Computed values

monoclinic Cd6Se5Te in No. 8 by bond-order (force field) → lowest zone-centre optic mode frequency (negative when imaginary) 47.72 cm^-1
cubic K2HgBiF6 in No. 225, in the Rb2HgBiF6 lattice by WC → DOS at EF 0.321 states/eV per atom
tetragonal PbSc2HfO6 in No. 123 by DFT-PBE (remark: doubtful) → direction-averaged hole mass mh (harmonic mean) 1.356 m₀
triclinic RbK2VO4 in No. 2 by PBE+U → volume 19.6 Å³ per atom
trigonal CdMn2SnO6 in No. 164 by PET-OMat-S (machine-learned potential) → lowest zone-centre optic mode frequency (negative when imaginary) 67.15 cm^-1
cubic Rb4ZrSe4 in No. 215, biaxially strained by +2% in the (110) plane by DFT-PBEsol → volume 37.8 Å³ per atom
hexagonal ordered Ta0.5Nb0.5C in No. 174, in the TaNbN2 lattice by DFT-PBE → average nearest-neighbor distance 2.130 Å, average of the 5 shortest interatomic distances from the C site 2.150 Å
HfTiSi4 in Amm2, +1.5% uniaxial strain along [100] by DFT-PBE → density of electronic states g(E) within roughly 0.2 eV on either side of the Fermi level 0.241 states/eV per atom, strain-induced change in total energy 2.508 meV atom⁻¹, σ (uniaxial, tension positive) 3.540 GPa
CoPt2NiSi4 in Pm, +0.5% biaxial strain in the (001) plane by MACE-MPA-0 (machine-learned potential) → strain-induced change in total energy 0.539 meV atom⁻¹, half-trace of the in-plane stress tensor (compression negative) 1.267 GPa
beta-InSe by PBE+D3(BJ) → lowest zone-centre optic mode frequency (negative when imaginary) 10.53 cm^-1
monoclinic AgCrO2 in No. 12, biaxially strained by +0.75% in the (010) plane by DFT (LDA) → largest on-site spin moment 2.821 μ_B
BC2N in Pmm2, -0.75% biaxial strain in the (100) plane by SevenNet-0+D3(BJ) (machine-learned potential) → strain-induced change in total energy 1.786 meV atom⁻¹, half-trace of the in-plane stress tensor (compression negative) -6.599 GPa
rhombohedral Co5Mo3 in No. 155, in the W5Mo3 lattice by DFT (LDA) (remark: doubtful) → density of electronic states g(E) within roughly 0.2 eV on either side of the Fermi level 1.307 states/eV per atom
SnGe3Se4 in Cm by DFT-PBE → direction-averaged hole mass mh (harmonic mean) 0.409 m₀
La2NiTi3O10 in I-4m2 by DFT-PBE (remark: doubtful) → density of electronic states g(E) within roughly 0.4 eV on either side of the Fermi level 0.143 states/eV per atom
BiFeO3 in P4mm, +4.5% biaxial strain in the (001) plane, other dimensions held by rev-vdW-DF2 → largest on-site spin moment 3.738 μ_B, strain-induced change in total energy 39.09 meV atom⁻¹, half-trace of the in-plane stress tensor (compression negative) 9.841 GPa [expt.: BiFeO3 (R3c): ordered moment = 3.9 μB (for Fe, give or take 0.2, including the spin that spreads onto neighbouring oxygen, at 5 K, by inelastic neutron scattering, on a single crystal)]
tetragonal ordered CdTe0.5Se0.5 in No. 115, biaxially strained by -3% in the (001) plane by DFT-PBE → (001) out-of-plane strain 3.937 %
orthorhombic Ge2NI in No. 31 by DFT (LDA) (remark: without LO-TO splitting) → highest optical phonon frequency at Γ 602 cm^-1
monoclinic RuPd2NiGe4 in No. 6 by MACE-MPA-0 (machine-learned potential) (remark: without LO-TO splitting) → highest optical phonon frequency at Γ 228 cm^-1
cubic LaTiO3 in Pm-3m, at 4 GPa by PBEsol+SOC → density of electronic states g(E) within roughly 0.2 eV on either side of the Fermi level 0.387 states/eV per atom
Ru6GeSi2 in P-62m by MACE-MPA-0 (machine-learned potential) → incompressibility 253 GPa
V4SSeTe6, sheet by r2SCAN+D3(BJ) → magnetization M 0.34 μ_B/atom
cubic Mg2Pb in No. 225 by AM05 → volume 27.1 Å³ per atom [expt.: volume = 26.62 Å³/atom (diffraction)]
trigonal Pb3Mn2Ge4O14 in No. 150 by PBE+U → a 8.796 Å, unit-cell edge length c 4.859 Å